Calculated properties

Calculations on CdMnTe2 (No. 164) with GGA-PBEsol yield a magnetic moment of 1.18 μB per atom. Calculations on Ni (I4/mmm) with GGA-PBE yield a largest spin moment on one atom of 0.150 μB and a highest zone-centre vibration of the computed cell of 288.1 cm⁻¹. In the lab, Ni (Fm-3m) shows an ordered moment of 0.62 μB (for Ni, neutron scattering). With SevenNet-l3i5+D3(BJ) (machine-learned potential), we obtain for HfTiO4 (P2/c) a formation energy of -3.31 eV per atom. As measured, HfTiO4 (orthorhombic alpha-PbO2 type, disordered, Pbcn) has a formation enthalpy of -2034 kJ/mol (powder, 298 K, oxide-melt solution calorimetry with tabulated oxide enthalpies). With r2SCAN+rVV10, we obtain for Ge2SSe (Amm2) a formation energy of -0.20 eV per atom. Calculations on Sn3SiO8 (Cmmm) (at 5 GPa) with HSE yield a calculated band gap of 3.12 eV. With PW91, we obtain for NiCu3Al4 (No. 47) (uniaxial [100] strain of +3.6%) (remark: doubtful: the k-mesh, or the interpolation on it, may be too coarse) a density of states within about 0.2 eV of the Fermi level of 0.216 states/eV per atom. Calculations on TiNbGe2Si2 (C2) with GGA-PBEsol yield a mean distance from the Nb site to its 14 nearest neighbours of 2.883 Å. With mBJ, we obtain for LiLaTi2O6 (No. 121) an electron effective mass of 0.96 electron masses. With Stillinger-Weber (force field), we obtain for Zn2SeTe (No. 160) (uniaxial [0001] strain of +1%) an energy relative to the unstrained cell of 0.760 meV/atom and a uniaxial stress, positive in tension of 0.922 GPa. With revPBE, we obtain for SnZnO2 (No. 156) (under an applied pressure of 10 GPa) (remark: doubtful: the gap is so narrow that the bands may be crossed or inverted) a calculated band gap of 0.14 eV. With GGA-PBE, we obtain for TiGeSiN4 (No. 8) (remark: doubtful: it includes the strain energy of another functional's geometry) a formation energy of -0.59 eV per atom. With GGA-PBE, we obtain for BaPd2As2 (No. 123) a formation energy of -0.79 eV per atom. With r²SCAN, we obtain for BaCaHfZrO6 (No. 47) (using the BaPbHfZrO6 cell parameters) a calculated smallest direct gap of 4.013 eV. With GGA-PBE, we obtain for Ag6AlSb (No. 25) (uniaxial [010] strain of +2%) a volume of 18.6 Å³ per atom. Calculations on cesium silicofluoride (No. 225) (uniaxial [111] strain of +2%) with GGA-PBEsol (remark: without LO-TO splitting) yield a highest zone-center phonon of 703 cm⁻¹. When unstrained Cs2SiF6 (Fm-3m) is measured, the highest zone-centre phonon is 723 cm⁻¹ (powder, infrared absorption in Nujol mull). Calculations on GaAlO3 (No. 31) with GGA-PBE yield a calculated smallest direct gap of 2.287 eV. Measurements on GaAlO3 (alloy, R-3c) find a band gap of 6.45 eV (film, XPS energy-loss onset). With GGA-PBE, we obtain for Zr2As3PS12 (No. 6) (+0.75% shear, axes [001] and [010]) a calculated smallest direct gap of 1.115 eV. With GGA-PBEsol, we obtain for MgCrO2 (R-3m) (remark: not the ground state; doubtful) a largest spin moment on one atom of 1.819 μB. With optB88-vdW, we obtain for a sheet of CoBr2 (remark: not the ground state; doubtful) a work function of 5.87 eV. Calculations on NbMo2TaS8 (No. 187) (under an applied pressure of 1 GPa) with GFN1-xTB (tight binding) yield a density of states within about 0.4 eV of the Fermi level of 0.440 states/eV per atom. With r²SCAN, we obtain for Hf3Ge3Si6N16 (No. 1) a volume of 12.3 Å³ per atom. With r²SCAN, we obtain for BP (P-6m2) a density of states within about 0.2 eV of the Fermi level of 0.281 states/eV per atom and a mean Fermi velocity of 16.16 10⁵ m/s. With GGA-PBE, we obtain for SnSi4C5 (No. 44) a volume of 11.5 Å³ per atom. With MACE-MPA-0 (machine-learned potential), we obtain for nickel monosilicide (No. 59) (remark: doubtful: it relaxed to a cell whose proportions differ from the given one's by over 8%) a volume of 11.5 Å³ per atom. Experimentally, NiSi (Pnma) has a volume of 12.10 Å³/atom (diffraction). With PBE+D3(BJ), we obtain for Zn2BiBr (R3m) a density of 5.722 g/cm³, a mean distance to the nearest neighbour of 2.677 Å, a lattice constant a of 4.541 Å and a mean distance from the Bi site to its 4 nearest neighbours of 2.633 Å. Calculations on ZrNb3Al2C2 (P3m1) (at 6 GPa) with GGA-PBEsol yield a density of states within about 0.2 eV of the Fermi level of 0.377 states/eV per atom. Calculations on Co2Fe2Ru2O9 (P-3c1) with PBE+U yield a largest spin moment on one atom of 4.220 μB. Calculations on SnSiGe2 (No. 122) ((001) biaxial strain, ε = -3%) with BLYP yield a lowest optical phonon at the zone centre (negative if imaginary) of 67.19 cm⁻¹. Calculations on Ga2Al5P2As5 (No. 160) (-4.5% strain along the [1-100] axis, no transverse cell relaxation) with GGA-PBE yield a hole mass (harmonic mean over directions) of 0.226 m_e, an energy relative to the unstrained cell of 20.50 meV/atom and a uniaxial stress, positive in tension of -6.507 GPa. Calculations on GaIn2PAs2 (No. 119) with r2SCAN+rVV10 (remark: doubtful: it includes the strain energy of another functional's geometry) yield a formation energy of -0.35 eV per atom. Calculations on Ca2TiNbO6 (No. 123) with r²SCAN yield a density of states at the Fermi level of 0.207 states/eV per atom. With GGA-PBE, we obtain for lanthanum hexaboride (No. 221) (using the CaB6 cell parameters) a bulk modulus of 177 GPa. In the lab, unstrained LaB6 (CaB6 type, Pm-3m) shows a bulk modulus of 173 GPa.